Computed values

Ba2AgTl4Al3 (P-4m2); PBEsol; electronic density of states near the Fermi level (within about 0.2 eV): 0.401 states/eV per atom
triclinic TaMo₄Se₁₀ (#1), at 1.5 GPa; r2SCAN+D3(BJ); theoretical band gap: 0.00 eV
orthorhombic SrNiSi₂ (#63); r²SCAN; enthalpy of formation: -0.52 eV/atom
USiO4 (I41/amd); HSE06 (remark: doubtful: it includes the strain energy of another functional's geometry); enthalpy of formation: -3.36 eV/atom [observed: formation enthalpy -1970 kJ/mol (powder, 298 K, oxide melt solution calorimetry)]
orthorhombic CoNi (#62); PBEsol; theoretical band gap: 0.00 eV
tetragonal Mn₃CoAl₄ (#123); PBEsol; electronic density of states near the Fermi level (within about 0.2 eV): 0.469 states/eV per atom; degree of spin polarisation around EF: -30.12 %; highest spin magnetic moment among all atomic sites: 2.257 μ_B
rhombohedral BeZn₄S₃Se₂ (#160); HSE06; average volume per atom: 20.1 Å³ per atom
tetragonal Pb₄MnSe₄Te (#82); HSE06; highest spin magnetic moment among all atomic sites: 4.546 μ_B